DFT-r2SCAN run on Zn2PtO4 (zinc platinum oxide) (Cmmm) finished: calculated band gap = 1.8 eV
DFT-r2SCAN run on CsKTi2O12I2 (C2), +0.8% biaxial strain in the (001) plane finished: calculated band gap = 2.5 eV
PBEsol+DMFT run on NbPt6Zn intermetallic (P4/mmm) finished: largest lasting moment of a d shell in the paramagnet = 0.046 μB, largest instantaneous moment of a d shell = 1.698 μB, mass enhancement of the quasiparticles = 1.008
DFT-PBEsol run on Fe3CoNi8 intermetallic (Cmmm), +1.5% equibiaxial strain in (001) finished: density of states within about 0.4 eV of the Fermi level = 0.856 states/eV per atom, spin polarisation near the Fermi level = -59.02 %, largest spin moment on one atom = 2.814 μB, energy relative to the unstrained cell = 3.923 meV/atom, mean in-plane stress, positive in tension = 4.084 GPa
SOGGA run on TiNbSe (titanium niobium selenide) (P4/nmm) (remark: doubtful: it includes the strain energy of another functional's geometry) finished: formation energy = -0.8 eV per atom
DFT-HSE06 run on FeMnCo2Pt8 intermetallic (P-31m) finished: calculated band gap = 0.0 eV
DFT-r2SCAN run on NiZn2Al intermetallic (P63/mmc) finished: volume = 14 Å³ per atom
MACE-MPA-0 (machine-learned potential) run on Sc3SnO2 (scandium tin oxide) (P63/mmc), shear strain of +0.75% between the [0001] and [1-100] directions finished: energy relative to the unstrained cell = 0.160 meV/atom, shear stress = 0.440 GPa
PET-OMAD-S (machine-learned potential) run on PdPbS4 (P2/m) (remark: doubtful: it includes the strain energy of another functional's geometry) finished: formation energy = -0.1 eV per atom
r2SCAN+rVV10 run on ordered CrAl0.5In0.5Se3 (Cm), alternating spin-up and spin-down (001) planes finished: density = 5.163 g/cm³, mean distance to the nearest neighbour = 2.482 Å
evGW0@PBEsol run on ordered PbSe0.5Te0.5 (Pmn21) finished: calculated band gap = 0.8 eV [measured: PbSe0.5Te0.5 (alloy, Fm-3m): band gap = 0.3 eV (300 K, optical gap)]
DFT-PBEsol run on IrPdSi2 (iridium palladium silicide) (Pmc21) finished: lowest optical phonon at the zone centre (negative if imaginary) = 94.60 cm⁻¹
DFT-HSE06 run on WMoAuAl5 intermetallic (Pmm2) finished: bulk modulus = 165 GPa
DFT-r2SCAN run on AuAgSn4 (C2/m) finished: shortest distance from Au to another atom = 2.751 Å
DFT-r2SCAN run on InGaAlP3 (indium gallium aluminum phosphide) (P3m1) finished: volume = 22 Å³ per atom
DFT-PBEsol run on LaCu6As2 (lanthanum copper arsenide) (P4/mmm) finished: formation energy = -0.3 eV per atom
PET-OMat-S (machine-learned potential) run on Rh7Zn intermetallic (Fm-3m) finished: lowest optical phonon at the zone centre (negative if imaginary) = 111.7 cm⁻¹
DFT-PBEsol run on Sc4RuCu2Zn intermetallic (R-3m) finished: elastic constant C33 = 181.4 GPa, elastic constant C44 = 39.69 GPa, Poisson's ratio (Hill average) = 0.317, longitudinal speed of sound in a polycrystal = 5.281 km/s, transverse speed of sound in a polycrystal = 2.736 km/s, elastic Debye temperature = 356.5 K
DFT-HSE06 run on KHg2F5 (potassium mercury fluoride) (Immm) finished: calculated smallest direct gap = 3.781 eV
DFT-PBEsol run on DyCuNiGe2 (dysprosium copper nickel germanide) (I-4m2), -1.5% strain applied along the [100] axis finished: density of states within about 0.2 eV of the Fermi level = 1.851 states/eV per atom, spin polarisation near the Fermi level = -75.61 %, largest spin moment on one atom = 4.649 μB, energy relative to the unstrained cell = 1.415 meV/atom, uniaxial stress, positive in tension = -2.003 GPa
DFT-PBEsol run on Ti4CrAlN2 (titanium chromium aluminum nitride) (P-6m2) finished: formation energy = -1.1 eV per atom
DFT-r2SCAN run on W2MoCrN4 (tungsten molybdenum chromium nitride) (P-62m) (remark: doubtful) finished: calculated band gap = 0.0 eV
DFT-HSE06 run on MgScRhPt intermetallic (P-42m) finished: density of states within about 0.4 eV of the Fermi level = 0.272 states/eV per atom
DFT-r2SCAN run on LuCuSb2 (lutetium copper antimonide) (P4/nmm) finished: lattice constant a = 4.236 Å, lattice constant c = 9.798 Å, density = 9.105 g/cm³, mean distance to the nearest neighbour = 2.855 Å